Crystal; Symmetry; Case; experimental value; Functional; Remark; Result
Rb2PtH6; Fm-3m; (110) surface, 11.9 Å film; -; DFT-PBEsol; -; CBM depth below vacuum 1.63 eV
ordered Hf0.25Zr0.75S1.5Se0.5; P1, triclinic; neutral vacancy on the sulfur sublattice (V_S) (site 3 of 6), 24-atom host supercell, chemical potentials taken from the elemental phases; -; MACE-MPA-0+D3(BJ) (machine-learned potential); -; defect formation energy 3.44 eV
Ti5In3; P6_3/mcm, hexagonal; gallium substituting for indium (Ga_In), 1 in every 12 substituted; -; hybrid DFT (HSE06); -; density of electronic states g(E) within roughly 0.4 eV on either side of the Fermi level 0.730 states/eV per atom
CaLaPd4Ge2; P-6m2, hexagonal; (11-20) facet, 8.7 Å thin film; -; DFT-PBEsol; -; density of electronic states g(E) within roughly 0.2 eV on either side of the Fermi level 0.719 states/eV per atom
TiVO4; Pmc2_1, orthorhombic; (1 1 0) facet, 10.4 Å thin film; -; BEEF-vdW; -; ionization energy 5.58 eV
CoAl5; P-3m1, trigonal; lead substituting for aluminum (Pb_Al) (site 2 of 3), 1 in every 20 substituted; -; rVV10; -; substitutional energy 2.45 eV
TiNb5Mo6; Immm; (001) surface, 13.5 Å film; -; DFT (r2SCAN); -; specific surface energy 2.66 J/m^2
MgP2H10O10; P-1; -; -; HSE06+D3(BJ); -; "calculated maximum gap around the Fermi energy 7.137 eV; calculated E_LUMO − E_HOMO 7.137 eV"
YMnPdSi2; I-4m2, tetragonal; (1 0 0) facet, 6.0 Å thin film; -; DFT (r2SCAN); -; vacuum work function 4.27 eV
Fe2NiZnN; P4/mmm, tetragonal; -; -; DFT (r2SCAN); -; "unit-cell parameter a 3.767 angstrom; c-axis lattice parameter 3.809 angstrom"
Mg2InN; R-3m, rhombohedral; neutral vacancy on the indium sublattice (V_In), supercell size: 28 atoms; -; SOGGA; -; density of electronic states g(E) within roughly 0.4 eV on either side of the Fermi level 0.276 states/eV per atom
Ca4Au3Sb; I4/mmm; -; -; hybrid DFT (HSE06); doubtful; density of electronic states g(E) within roughly 0.4 eV on either side of the Fermi level 0.387 states/eV per atom
Ge2AlTaO6; R3, rhombohedral; atomically thin sheet, 1L; -; r2SCAN+rVV10; -; formation energy per atom -2.37 eV/atom
KCu4S3; P4/mmm, tetragonal; neutral sulfur self-interstitial (S_i), supercell size: 32 atoms; -; DFT-PBEsol; -; density of electronic states g(E) within roughly 0.4 eV on either side of the Fermi level 0.436 states/eV per atom
ordered In0.25Ga0.75Te0.5Se0.5; P3m1, trigonal; neutral indium antisite on the selenium site (In_Se) (site 3 of 4), supercell size: 48 atoms; -; HSE06+D3(BJ); doubtful: a hybrid seldom loses a moment, so this one has probably kept a false state from its start; "calculated maximum gap around the Fermi energy 0.736 eV; calculated E_LUMO − E_HOMO 0.000 eV; M_tot per cell 0.000 μ_B; highest spin magnetic moment among all atomic sites 0.000 μ_B"
tetrataenite (NiFe); -; rhenium substituting for nickel (Re_Ni), with 12.5% rhenium; -; DFT-PBEsol; doubtful; "density of electronic states g(E) within roughly 0.4 eV on either side of the Fermi level 0.914 states/eV per atom; degree of spin polarisation around E_F -22.69 %; M_tot per cell 21.18 μ_B; highest spin magnetic moment among all atomic sites 2.275 μ_B"
skutterudite LaOs4As12; -; -; a = 8.542 Å (single crystal, 295 K, single-crystal X-ray diffraction); DFT (r2SCAN); -; unit-cell parameter a 8.578 angstrom
Y5PdIn4; P4/mmm, tetragonal; (1 1 0) facet, 7.4 Å thin film; -; DFT (LDA); -; density of electronic states g(E) within roughly 0.2 eV on either side of the Fermi level 0.995 states/eV per atom
TaWS4; R3m, rhombohedral; phosphorus substituting for sulfur (P_S) (site 4 of 4), 1 in every 16 substituted; -; PET-MAD-S 1.6 (machine-learned potential); doubtful: it includes the strain energy of another functional's geometry; substitutional energy 2.03 eV
RbCaCl3 (rubidium calcium chloride); P4/mbm, tetragonal; (1 0 1) facet, 4.4 Å thin film; -; hybrid DFT (HSE06); -; ionization energy 7.82 eV
VPd2Ag; P4/mmm; -; -; MS-B86bl; -; density of electronic states g(E) within roughly 0.4 eV on either side of the Fermi level 0.840 states/eV per atom
Ti3Pd2; P4/mmm, tetragonal; (1 0 1) facet, 5.6 Å thin film; -; PBEsol+DMFT; -; "maximum dynamically screened moment of a d shell in the paramagnetic state 0.724 μ_B; largest instantaneous d-electron local moment 1.783 μ_B; QP mass enhancement 1.455"
YScSe2; R3m; -; -; DFT-PBEsol; -; bulk modulus K 88 GPa
ordered Sn0.5Ge0.25Si0.25; Pm, monoclinic; (0 1 0) facet, 10.6 Å layer with hydrogen surface passivation; -; hybrid DFT (HSE06); -; calculated lowest direct bandgap 1.571 eV